Calculated properties

Ta2NbAl9 (space group Fmmm) (+0.8% uniaxial strain along [001]) was studied in PET-OMat-S (machine-learned potential), where its average volume per atom equals 16 A^3/atom.
Within DFT-PBEsol, rhombohedral Al2LaS6Y (space group R32, no. 155) ((0001)-plane biaxial strain: +2.4%) is found to have an average volume per atom of 20 A^3/atom.
tetragonal Cl2Mg (space group P42/mnm, no. 136) was studied in DFT-r2SCAN, where its average volume per atom equals 22 A^3/atom. Measurements on Cl2Mg (P-3m1) find a volume of 22.68 Å³/atom (diffraction).
Within rigid-ion Morse (force field), orthorhombic MgO5Sn2 (space group Cmcm, no. 63) is found to have an average volume per atom of 13 A^3/atom.
Within DFT-PBEsol, monoclinic BiGe2SbSe5 (space group Cm, no. 8) is found to have an average volume per atom of 26 A^3/atom.
Within DFT-PBEsol, ThCr2Si2-type BaPd2As2 (space group I4/mmm) (+1.2% biaxial strain in the (001) plane) is found to have an average volume per atom of 21 A^3/atom.
Within DFT-PBEsol, monoclinic CuFeO7V2 (space group C2, no. 5) ((010)-plane biaxial strain: +0.8%) is found to have an average volume per atom of 12 A^3/atom.
Within PET-OMAD-S (machine-learned potential), cubic CGe3Si4 (space group P-43m, no. 215) is found to have an average volume per atom of 18 A^3/atom.
rhombohedral ordered MgGe0.5Si0.5O3 (space group R3, no. 146) ((0001)-plane biaxial strain: -2%) was studied in rigid-ion Morse (force field), where its average volume per atom equals 9 A^3/atom.
Within SevenNet-l3i5 (machine-learned potential), monoclinic LuO8ScTa2 (space group P2, no. 3) is found to have an average volume per atom of 12 A^3/atom.
Within DFT-r2SCAN, Cd5SeTe4 (space group I4/mmm) (at 4 GPa) is found to have an average volume per atom of 26 A^3/atom.
Within MACE-MPA-0 (machine-learned potential), trigonal ordered CdS0.25Se0.25Te0.5 (space group P3m1, no. 156) (uniaxial strain ∥ [0001]: +1%) is found to have an average volume per atom of 33 A^3/atom.
paraguanajuatite (Bi2Se3) ((0001)-plane biaxial strain: +0.8%) was studied in PBEsol+D3(BJ), where its average volume per atom equals 27 A^3/atom. When unstrained Bi2Se3 (R-3m) is measured, the volume is 28.38 Å³/atom (diffraction).
Within PET-OMat-S (machine-learned potential), Hg2SSe (space group P3m1) is found to have an average volume per atom of 29 A^3/atom.
tetragonal HgNaP (space group P4/nmm, no. 129) was studied in DFT-PBE, where its average volume per atom equals 23 A^3/atom.
tetragonal PbSTeZn (space group P4/mmm, no. 123) (at 0.5 GPa) was studied in PET-MAD-S 1.6 (machine-learned potential), where its average volume per atom equals 26 A^3/atom.
Within PBE+D3(BJ), trigonal ordered MoS1.75Se0.25 (space group P3m1, no. 156) ((0001)-plane biaxial strain: -4.5%) is found to have an average volume per atom of 16 A^3/atom.
Within DFT-PBE, monoclinic CrMoN4W2 (space group Cm, no. 8) ((100)-plane biaxial strain: -1.5%) (remark: doubtful) is found to have an average volume per atom of 10 A^3/atom.
Within PET-MAD-S 1.6 (machine-learned potential), monoclinic Nb2O10TaV (space group Cm, no. 8) (at 5 GPa) is found to have an average volume per atom of 13 A^3/atom.
Sn2Si (space group Imma) (+0.5% uniaxial strain along [010]) was studied in PET-MAD-S 1.6 (machine-learned potential), where its average volume per atom equals 30 A^3/atom.
Within DFT-PBEsol, hexagonal RhRu3 (space group P-6m2, no. 187) ((0001)-plane biaxial strain: -1.5%) is found to have an average volume per atom of 13 A^3/atom.
monoclinic MoTaW2 (space group P2/m, no. 10) ((001)-plane biaxial strain: +2.25%) was studied in MACE-MPA-0 (machine-learned potential), where its average volume per atom equals 17 A^3/atom.
Within DFT-PBEsol, rhombohedral FeGaO3 (space group R32, no. 155) (at 4 GPa) is found to have an average volume per atom of 10 A^3/atom.
Within DFT (LDA), trigonal GeS7Sb2Sc2 (space group P-3m1, no. 164) is found to have an average volume per atom of 21 A^3/atom.
beta-AlCo (uniaxial strain ∥ [111]: +1%) was studied in MACE-MPA-0 (machine-learned potential), where its average volume per atom equals 12 A^3/atom.
Within MACE-MPA-0 (machine-learned potential), triclinic Ag2H6O10SSe (space group P1, no. 1) is found to have an average volume per atom of 13 A^3/atom.
orthorhombic ordered InP0.5As0.5 (space group Pmn21, no. 31) was studied in DFT-PBEsol, where its average volume per atom equals 27 A^3/atom.
Within Tersoff (force field), rhombohedral ordered Ge0.75Si0.25 (space group R-3m, no. 166) is found to have an average volume per atom of 22 A^3/atom.
Within DFT-PBEsol, orthorhombic Ba2Bi2Zn (space group Ibam, no. 72) is found to have an average volume per atom of 36 A^3/atom. As measured, Ba2Bi2Zn (Ibam) has a volume of 36.96 Å³/atom (200 K, diffraction).
Within PET-OMat-S (machine-learned potential), Bi2WO6 (space group Cmce) (-1% uniaxial strain along [001]) is found to have an average volume per atom of 14 A^3/atom. Experiment gives unstrained Bi2WO6 (Pca21) a volume of 13.53 Å³/atom (296 K, diffraction).
KLaSn2O6 (space group I-42m) was studied in DFT-PBEsol, where its average volume per atom equals 13 A^3/atom.
Within MACE-MPA-0 (machine-learned potential), tetragonal CsNdO2 (space group I41/amd, no. 141) is found to have an average volume per atom of 21 A^3/atom. Experiment gives CsNdO2 (P63/mmc) a volume of 20.03 Å³/atom (diffraction).